compound & space group & case & measured & functional & remark & highest zone-center phonon [cm-1] \\
\hline
Sr$_{2}$N$_{2}$Cl & C2/c & -3% biaxial strain in (001), no Poisson relaxation & - & MACE-MPA-0 (machine-learned potential) & without LO-TO splitting & 1295 \\
Sc2GeO5 & Cmc21 & on the lattice of Sc2SiO5 & - & MACE-MPA-0 (machine-learned potential) & without LO-TO splitting & 841 \\
LaCu$_{2}$HgSi & I4mm & lattice parameters set to LaZn$_{2}$HgSi values & - & DFT-HSE06 & without LO-TO splitting & 285 \\
Au$_{2}$CdZn & P4/mmm & - & - & MACE-MPA-0 (machine-learned potential) & without LO-TO splitting & 145 \\
Ti2RhPdGa2 & P-6m2 & - & - & PET-OMAD-S (machine-learned potential) & without LO-TO splitting & 296 \\
Sc$_{2}$HfIn$_{3}$ & P4/mmm & - & - & DFT-PBEsol & without LO-TO splitting & 206 \\
rhombohedral Al4C3 & R-3m & +2.4% uniaxial strain along [11-20] & unstrained Al4C3 (R-3m): highest zone-centre phonon = 864.4 cm⁻¹ (powder, Raman) & DFT-r2SCAN & without LO-TO splitting & 888 \\
HfZr$_{3}$Ni$_{2}$ & P4mm & - & - & PET-OMat-S (machine-learned potential) & without LO-TO splitting & 209 \\